Calculated properties

ScInN2 (R3m)
functional: GGA-PBEsol
long-wavelength refractive index n$_∞$ averaged over polarisation directions: 2.665

TaAu2 (I4/mmm)
functional: PET-OMAD-S (machine-learned potential)
min. optical phonon freq. at Γ (imag. as negative): 120.7 cm⁻¹

SrAl$_2$S$_2$Se$_2$ (Cccm)
functional: r²SCAN
density ρ: 3.389 g/cm3
mean nearest-neighbor separation: 2.431 Å
unit-cell parameter a: 6.094 Å
b: 10.75 Å
cell length c: 10.88 Å
mean Al–neighbor distance (4 nearest neighbors): 2.332 Å

InAlNSb (P3m1)
functional: r²SCAN+SOC
remark: doubtful
D(E) averaged from about 0.2 eV below to about 0.2 eV above E$_F$: 0.148 states/eV per atom

In$_2$Al$_2$As$_3$Sb (R3m), +3% strain applied along the [1-100] axis
functional: GGA-PBEsol
ΔE vs. the undeformed cell: 5.006 meV atom⁻¹
uniaxial stress (+ tensile, − compressive): 2.122 GPa

rubidium hexachloroplumbate(IV) (Fm-3m)
functional: GGA-PBEsol
remark: without LO-TO splitting
top zone-centre optical mode: 272 cm⁻¹

YVO4 (I41/amd), -4.5% biaxial strain in the (001) plane, other dimensions held
functional: DD-r²SCANH
computed band gap: 5.55 eV
experiment: unstrained YVO4 (I41/amd): band gap = 3.8 eV

Ca$_2$SeF$_2$ (I4/mmm)
functional: PBEsol+D4+SOC
computed band gap: 2.70 eV

La$_2$Ti$_4$Co$_3$Ir (Amm2)
functional: GGA-PBEsol
D(E) averaged from about 0.4 eV below to about 0.4 eV above E$_F$: 0.879 states/eV per atom
G$_{Hill}$: 30.30 GPa
polycrystalline Young's modulus (Hill): 83.97 GPa
max. Γ phonon freq. (computed cell): 318.3 cm⁻¹
ΔE$_{mix}$ vs. I4/mmm LaTi$_2$Ir$_2$ and I4/mmm LaTi$_2$Co$_2$: 0.586 meV atom⁻¹
ν (Hill average): 0.385

lutetium nickel borocarbide (I4/mmm), +1% strain applied along the [001] axis
functional: r²SCAN
D(E) averaged from about 0.2 eV below to about 0.2 eV above E$_F$: 0.493 states/eV per atom
Drude plasma energy ħω_p averaged over directions: 4.800 eV
Drude ħω_p (ab-plane component): 4.817 eV
intraband plasma energy for polarisation parallel to the c axis: 4.764 eV
orientation-averaged ρλ product: 9.576 10⁻¹⁶ Ω m²
(ρλ)_ab: 9.698 10⁻¹⁶ Ω m²
experiment: unstrained LuNi2B2C (I4/mmm): plasma energy = 4 eV (single crystal), plasma energy = 3.3 eV (in the basal plane, infrared reflectance)

ZrTe$_2$S (P2$_1$/m)
functional: r²SCAN+D3(BJ)
density ρ: 5.888 g/cm3
mean nearest-neighbor separation: 2.633 Å
unit-cell parameter a: 5.581 Å
b: 3.875 Å
cell length c: 10.03 Å
β (conventional cell): 100.3 degrees

SrReGe (P4/nmm)
functional: GGA-PBEsol
remark: without LO-TO splitting
top zone-centre optical mode: 246 cm⁻¹